At the PBE level, Al2PAs [P-4m2] (on the lattice of Ga2PAs) shows a computed E_g of 1.21 eV.
According to PBEsol, Ag8S [Immm] (initial space group: Immm) has an enthalpy of formation of 0.19 eV/atom.
According to PET-OMAD-S (machine-learned potential), Au2PbP2 [Cmcm] (+0.75% biaxial strain in the (001) plane) has a V/N of 20.8 Å3/atom. Experiment gives unstrained Au2PbP2 (Cmcm) a volume of 20.64 Å³/atom (diffraction).
At the PBEsol level, Al2CoNi [P2_1] (pressurized to 3 GPa) shows a V/N of 11.7 Å3/atom.
At the LDA level, a freestanding sheet of BiS6Sb3 (uniaxial strain of +1% in the sheet plane, transverse to the shortest primitive vector) (remark: doubtful) shows an ionization energy of 5.33 eV.
According to PBE+D3, RbPbI2Br [P4/mmm] has a V/N of 47.4 Å3/atom.
According to PBEsol, chalcopyrite silver gallium diselenide [I-42d] has a computed minimum direct band gap of 0.232 eV. As measured, AgGaSe2 (I-42d) has a band gap of 1.83 eV.
At the PBEsol level, spinel magnesium scandium sulfide shows a lattice parameter along the a axis of 10.57 Å, a mass density of 2.724 g/cc and a mean nearest-neighbour (NN) spacing of 2.473 Å. Measurements on it find a = 10.627 Å (diffraction).
At the PET-OMAD-S (machine-learned potential) level, Sn2CGe [P-4m2] shows an elastic stiffness c44 of 40.67 GPa.
According to rev-vdW-DF2, a sheet of SnPtS2Se2 (+1% uniaxial strain in its plane, at right angles to a shortest lattice vector) (remark: doubtful) has an electron affinity (EA) of 4.64 eV.
According to PBE, Al4PAs3 [Amm2] has a conduction-band effective mass of 0.31 mₑ.
According to PBE, RuFe2Co [P4/mmm] has a D(E) averaged from about 0.2 eV below to about 0.2 eV above E_F of 1.216 states/eV per atom, a spin polarization around the Fermi energy of -3.00 % and a maximum atom-resolved spin moment of 2.788 μ_B.
According to LDA, GeN2OSi [Cc] (remark: doubtful) has a directionally averaged hole effective mass (harmonic mean) of 4.744 mₑ.
At the PBE level, Al3La2O9Y [Cmmm] shows a conduction-band effective mass of 0.53 mₑ.
According to LAK, ordered Sn0.75Si0.25Se2 [P-3m1] has a directionally averaged hole effective mass (harmonic mean) of 0.703 mₑ.
According to PET-OMat-S (machine-learned potential), FeMg3S8 [R-3] has an enthalpy of formation of -0.75 eV/atom.
At the PBEsol level, SiGe [Pmma] (-3% biaxial strain in the (100) plane) shows an E_strain of 22.94 meV per atom and an average in-plane normal stress (+ tensile, − compressive) of -5.517 GPa.
According to LDA, ordered AlAs0.5Sb0.5 [P4/mmm] (pressurized to 2 GPa) (remark: without LO-TO splitting) has an ω_max(Γ) of 288 cm-1.
According to LAK, sphalerite-type cuprous fluoride (remark: doubtful: it includes the strain energy of another functional's geometry) has an enthalpy of formation of -1.23 eV/atom.
At the r²SCAN level, Ga4Na9 [Cmcm] (+2% equibiaxial strain in (001)) shows a longest Ga bond length in the first coordination shell of 2.467 Å and a lattice strain perpendicular to the (001) planes of -0.261 %.
According to PET-OMat-S+D3(BJ) (machine-learned potential), SbGa4As5 [I-4] (remark: without LO-TO splitting) has an ω_max(Γ) of 249 cm-1.
At the PBEsol level, Co3Fe2Pt3 [P-4m2] (-2.4% [001] uniaxial strain) shows a magnetic moment of 1.49 μ_B/atom.
According to PBE+U, Cs2O18VW5 [Cmmm] has a magnetic moment of 0.04 μ_B/atom.
According to PBEsol, LaO8Ta2Y [P2] (+0.8% [001] uniaxial strain) has a computed minimum direct band gap of 4.130 eV.
According to Stillinger-Weber (force field), Cd3Zn3S5Se [P3m1] has a lowest zone-center optical phonon frequency (negative if imaginary) of 42.40 cm-1.
According to rigid-ion Morse (force field), ordered Sn0.5Si0.5O2 [R-3m] (remark: without LO-TO splitting) has an ω_max(Γ) of 1100 cm-1.
According to PBEsol, CoNbRu [Imma] has a lowest zone-center optical phonon frequency (negative if imaginary) of -120.1 cm-1.
According to PBEsol, LaO12Sb5 [R-3m] ((0001) in-plane biaxial strain of +1.5%, no out-of-plane cell relaxation) has a mean nearest-neighbour (NN) spacing of 2.036 Å, a shortest bond length from O to its first coordination sphere of 1.989 Å and a longest O bond length in the first coordination shell of 2.008 Å.
At the PET-OMat-S+D3(BJ) (machine-learned potential) level, InTe [P-6m2] (-1.5% biaxial strain in the (0001) plane) shows an E_strain of 2.920 meV per atom and an average in-plane normal stress (+ tensile, − compressive) of -0.920 GPa.
According to PET-MAD-S 1.6 (machine-learned potential), ordered Mg0.5Hg0.5Se0.75Te0.25 [P3m1] has an elastic stiffness c44 of 10.55 GPa, a Poisson's ratio from the Hill-averaged bulk and shear moduli of 0.361, a polycrystalline longitudinal elastic wave velocity v_l of 3.300 km s⁻¹, a S-wave velocity of the polycrystalline material of 1.540 km s⁻¹ and a Debye characteristic temperature from elastic data of 166.6 K.
At the PET-OMat-S (machine-learned potential) level, MnFePt2Ni4 [Pmmm] shows an incompressibility of 156 GPa.
According to PBE, wurtzite CuCl [P63mc] (-1.6% uniaxial strain along [1-100]) has a lowest zone-center optical phonon frequency (negative if imaginary) of 35.61 cm-1.